Simulation summary

| Compound | Space group | System | Method | Remark | Result | measured |
|---|---|---|---|---|---|---|
| Fr2RbLuF6 | Fm-3m | (110) surface, 6.8 Å film | HISS | doubtful: it includes the strain energy of another functional's geometry | surface energy σ 0.22 J/m2 | - |
| ordered Cd0.8Hg0.2S0.4Se0.6 (11-20) | #160 | 6.4 Å thick layer | HSE12 | - | theoretical lowest direct bandgap 2.507 eV | - |
| rhombohedral double perovskite Ba2BiTaO6 | - | iridium at the tantalum position, substituted fraction x = 1/4 | MN15 | doubtful | theoretical widest gap in the density of states around EF 2.908 eV | Ba2BiTaO6 (R-3): band gap 3.2 eV (film, 40 nm, optical absorption) |
| LaH2Cl | #166 | free-standing 2D crystal, 2 layers thick | HISS | - | E_vac − E_CBM 3.41 eV | - |